DFT results

compound & space group & system & method & remark & calculated energy gap [eV] & experiment \\
\hline
ordered Ge0.5Si0.5O2 & No. 14 & - & HSE06@PBE & - & 5.04 & - \\
ordered Hf0.5Zr0.5O2 & No. 119 & - & DFT (PBEsol) & - & 4.01 & - \\
ordered AlAs0.75P0.25 & No. 215 & - & PBEsol0 & - & 2.60 & - \\
GaSb-I(110) surface & - & film thickness 17.6 Å & PBE+rVV10L & - & 0.34 & bulk GaSb (zincblende, F-43m): band gap 0.75 eV (300 K, direct) \\
As1 Ga6 P3 Sb2 & No. 5 & - & revPBE & - & 0.33 & - \\
N2 Si1 Zn1(11-20) surface & No. 160 & film thickness 4.6 Å & HSE06@PBE & - & 2.29 & - \\
ZnTe & F-43m & - & GLLB-SC & - & 1.76 & band gap 2.39 eV (2 K) \\
chalcopyrite CdSnAs2 & I-42d & (110) surface, 4.3 Å film & r2SCAN meta-GGA & - & 1.30 & bulk CdSnAs2 (chalcopyrite, I-42d): band gap 0.26 eV (298 K) \\
Ge1 Pd2 Pt1 Si3 Ti1 & No. 6 & - & DFT-LDA & - & 0.00 & - \\
rock-salt NaCl(001) surface & No. 225 & film thickness 5.6 Å & PBE0@PBE & - & 7.16 & bulk NaCl (rock salt, Fm-3m): band gap 8.75 eV (mostly low-temperature values) \\
As1 P1 Si1 Zn1 & No. 9 & - & r2SCAN meta-GGA & - & 1.43 & - \\
Pb1 Se1 & No. 63 & two-dimensional (2D) nanosheet, N = 3 layers & DFT-LDA & - & 0.85 & bulk Pb1 Se1 (Fm-3m): band gap 0.28 eV (direct) \\
ordered Mg0.5Zn0.5O(010) surface & No. 26 & film thickness 5.6 Å & DFT (PBEsol) & - & 2.09 & Mg0.5Zn0.5O (alloy, P63mc): band gap 4.5 eV (film) \\
Ge-I & - & - & PBE0 & - & 0.65 & - \\
ordered InP0.5As0.5(11-20) surface & No. 156 & film thickness 4.2 Å & HSE06@PBE & - & 2.48 & - \\
Sb8Se6Te3S3 & - & sheet & DFT-LDA & doubtful: a label or description may not fit the structure that was computed & 0.67 & - \\
Al2 In1 O6 Sc1 & No. 146 & - & LAK & - & 4.44 & - \\
As1 In3 P1 Sb1(010) surface & No. 8 & film thickness 6.6 Å & DFT (PBE) & - & 0.50 & - \\
In3AlSb2As2 & Pmm2 & - & LAK & - & 0.30 & - \\
HfTiO4 & I-4m2 & - & PBE0 & - & 4.48 & HfTiO4 (orthorhombic, Pbcn): optical gap 3.42 eV (film, as deposited, indirect allowed transition, XPS Hf:Ti 0.48:0.52, optical absorption) \\
B2 O3 & No. 167 & two-dimensional (2D) nanosheet, N = 3 layers & HSE06@PBE & - & 6.92 & bulk B2 O3 (phase not stated): band gap 9.0 eV \\
Fe1 Pt1 Si2(001) surface & No. 4 & film thickness 14.0 Å & DFT (PBEsol) & doubtful & 0.00 & - \\
L12 Fe3Pd(111) surface & - & film thickness 4.3 Å & WC & - & 0.00 & - \\
Ca2 Cl1 N1(11-20) surface & No. 166 & film thickness 7.2 Å & DFT (PBEsol) & - & 1.29 & - \\
ω-Ti(0001) surface & - & film thickness 13.2 Å & DFT (PBE) & - & 0.00 & bulk Ti (hexagonal): band gap 0 eV (a metal, no gap) \\
Lu3 Sc5 Te1 & No. 189 & - & r2SCAN meta-GGA & - & 0.00 & - \\
Li4Cl3Br & R-3m & - & PBE+D3(BJ) & - & 5.33 & - \\
La3 Nb1 O7 & No. 63 & - & DFT (PBEsol) & - & 2.90 & La3 Nb1 O7 (phase not stated): band gap 3.9 eV (powder) \\
Al1 Bi2 O6 Sc1 & No. 87 & - & PW91 & - & 1.19 & - \\
Br1 Cs3 I2 & No. 65 & - & PBE0@PBE & - & 5.66 & - \\
ordered Li2Ge0.5Si0.5S3(010) surface & No. 8 & film thickness 5.9 Å & PBE+D3 & - & 2.39 & - \\
ordered Sn0.25Ge0.25Si0.5O2 & No. 1 & - & PBEsol0 & - & 5.68 & - \\